Computed values

Within B3LYP, triclinic Mg2Zn2S3Se [P1, No. 1] (ordered P1 structure with 67% unlike-atom pairs) (remark: doubtful: it includes the strain energy of another functional's geometry) is found to have an energy relative to the Cm order with 58% unlike pairs of 11.04 meV/atom.

Within GGA-PBE, a sheet of PbSnNF (+2.4% biaxial strain in its plane) is found to have an electron affinity of 4.65 eV.

Within GGA-PBEsol, cubic ZrCoBi [F-43m, No. 216] (-0.75% [110] uniaxial strain) is found to have a lowest optical phonon at the zone centre (negative if imaginary) of 178.1 cm⁻¹, a mean electronic relative permittivity of 20.06 and a long-wavelength refractive index (mean over directions) of 4.479.

Within GGA-PBE, Mn6CdGaC2 [P4/mmm] is found to have a calculated band gap of 0.00 eV.

monoclinic CdSn5O6 [Cm, No. 8] (-0.75% [100] uniaxial strain) was studied in PBE+D3(BJ), where its volume equals 17.3 Å³ per atom.

trigonal Si8Ge3C3Sn2 [P3m1, No. 156] was studied in GGA-PBE, where its density of states within about 0.4 eV of the Fermi level equals 0.206 states/eV per atom.

Within GGA-PBEsol, orthorhombic TaVO5 [Pmc21, No. 26] is found to have a lattice constant a of 3.626 Å, a lattice constant b of 6.975 Å, a lattice constant c of 6.517 Å, a density of 6.285 g/cm³ and a mean distance to the nearest neighbour of 1.813 Å.

tetragonal LiLaCu4Ge4 [P4mm, No. 99] was studied in r²SCAN, where its density of states within about 0.2 eV of the Fermi level equals 0.396 states/eV per atom.

orthorhombic SnGeO2 [Cmc21, No. 36] was studied in DFT-LDA (remark: doubtful: it includes the strain energy of another functional's geometry), where its energy of formation equals -1.31 eV per atom.

trigonal MgHg2BeS4 [P3m1, No. 156] was studied in GGA-PBEsol, where its volume equals 21.8 Å³ per atom.

Experimentally, CdI2 (P3m1) has a volume of 35.47 Å³/atom (diffraction). Within DFT-LDA, 4H-cadmium iodide [P63mc, No. 186] is found to have a volume of 33.3 Å³ per atom.

Within r²SCAN, cubic BaSrFeBiSe6 [F-43m, No. 216] (at a pressure of 1.5 GPa) is found to have a net moment of 0.41 μB per atom.

PbHfO3 [P4mm] (at 4 GPa) was studied in GGA-PBEsol, where its density equals 10.53 g/cm³, its mean distance to the nearest neighbour equals 2.123 Å and its shortest distance from Pb to another atom equals 2.568 Å.

tetragonal Hf2GeSiO8 [I-4, No. 82] was studied in MACE-MPA-0 (machine-learned potential), where its shear modulus (Hill average) equals 96.57 GPa, its Young's modulus (Hill average) equals 253.2 GPa, its elastic constant C11 equals 411.2 GPa, its elastic constant C12 equals 168.0 GPa, its elastic constant C13 equals 140.4 GPa and its elastic constant C33 equals 312.8 GPa.

monoclinic CdHfO3 (cadmium hafnate) [C2/m, No. 12] was studied in HSE06@PBE, where its calculated band gap equals 4.07 eV.

Within GGA-PBE, monoclinic Ga3As2Sb [Pm, No. 6] is found to have a mean distance from the Ga site to its 4 nearest neighbours of 2.560 Å.